Computed values

rev-vdW-DF2 gives TaMoW2Se8 in Pmm2 an average volume per atom of 20.9 Å^3/atom.
MACE-MPA-0 (machine-learned potential) predicts that SrGe2O5 in P-1 has an average volume per atom of 12.5 Å^3/atom.
PET-OMat-S (machine-learned potential) gives Cs2CaCl2I2 in I4/mmm an average volume per atom of 42.7 Å^3/atom.
MACE-MPA-0 (machine-learned potential) predicts that K4CuP2 in R-3m has an average volume per atom of 34.0 Å^3/atom.
DFT (PBEsol) gives Ta3TiV4Si4 in I4mm an average volume per atom of 14.3 Å^3/atom.
PET-OMAD-S (machine-learned potential) predicts that AgSi2As3 in Cc has an average volume per atom of 22.0 Å^3/atom.
DFT (PBEsol) gives FrZnBi in P-6m2 an average volume per atom of 38.9 Å^3/atom.
BEEF-vdW gives Hf2NbMn3 in P4/mmm (remark: doubtful) an average volume per atom of 15.3 Å^3/atom.
DFT (PBEsol) predicts that Ti6WO12 in R-3 has an average volume per atom of 10.2 Å^3/atom.
DFT (r2SCAN) gives RbLi2YCl6 in R-3 an average volume per atom of 29.3 Å^3/atom.
DFT (PBEsol) predicts that Y2Ti2O5S2 in I4/mmm has an average volume per atom of 14.5 Å^3/atom.
SevenNet-0 (machine-learned potential) predicts that Cs2MnCl6 in Fm-3m has an average volume per atom of 31.8 Å^3/atom.
DFT (r2SCAN) gives CoRh3Cu4Al8 in Imm2 an average volume per atom of 12.9 Å^3/atom.
DFT (PBEsol) gives Ba3In2As4 in C2/m an average volume per atom of 30.3 Å^3/atom.
MACE-MPA-0 (machine-learned potential) gives Ti6CoNi5 in C2/m an average volume per atom of 13.9 Å^3/atom.
PET-MAD-S 1.6 (machine-learned potential) gives delta′-Ti2N in I41/amd an average volume per atom of 12.6 Å^3/atom. In the lab, it shows a volume of 12.58 Å³/atom (diffraction).
PET-OMat-S (machine-learned potential) predicts that ZrTa2Ir2Ga2 in R-3m has an average volume per atom of 18.5 Å^3/atom.
SOGGA11 gives Y4Fe4InGa in C2/m an average volume per atom of 21.3 Å^3/atom.
DFT (r2SCAN) gives ordered PbS0.8Te0.2 in Immm an average volume per atom of 28.3 Å^3/atom.
r²SCAN-L gives Sr2Ni4Mg3Zn3 in Cmmm an average volume per atom of 18.2 Å^3/atom.
DFT (PBEsol) predicts that Co4Ni5Pt in Amm2 (remark: doubtful: it relaxed to a cell whose proportions differ from the given one's by over 8%) has an average volume per atom of 10.9 Å^3/atom.
DFT (r2SCAN) gives FePt4 in R-3m an average volume per atom of 14.8 Å^3/atom.
hybrid DFT (HSE06) gives Ti2PdSiGe in Pmc21 an average volume per atom of 15.1 Å^3/atom.
PET-OMAD-S (machine-learned potential) gives TaW2Mo in Fm-3m an average volume per atom of 16.0 Å^3/atom.